At the PET-MAD-S 1.6+D3(BJ) (machine-learned potential) level, BeGeS3 (R3m) (-2.4% biaxial strain in the (0001) plane) shows an atomic volume of 18 Å3/atom.

At the PET-OMat-S (machine-learned potential) level, CaMg2Bi2 (No. 164) shows an incompressibility of 35 GPa. Experimentally, CaMg2Bi2 (P-3m1) has a bulk modulus of 37 GPa (synchrotron XRD in a diamond anvil cell).

At the PET-OMAD-S (machine-learned potential) level, Au5Ag2 (No. 166) shows a Voigt–Reuss–Hill shear modulus of 26.77 GPa, a Hill-averaged Young's modulus of 75.70 GPa, an elastic stiffness c11 of 191.6 GPa, an elastic stiffness c12 of 132.6 GPa, an elastic stiffness c13 of 119.1 GPa and an elastic stiffness c33 of 197.3 GPa.

At the RPBE level, ordered In0.5Al0.5Sb (No. 216) shows an atomic volume of 34 Å3/atom.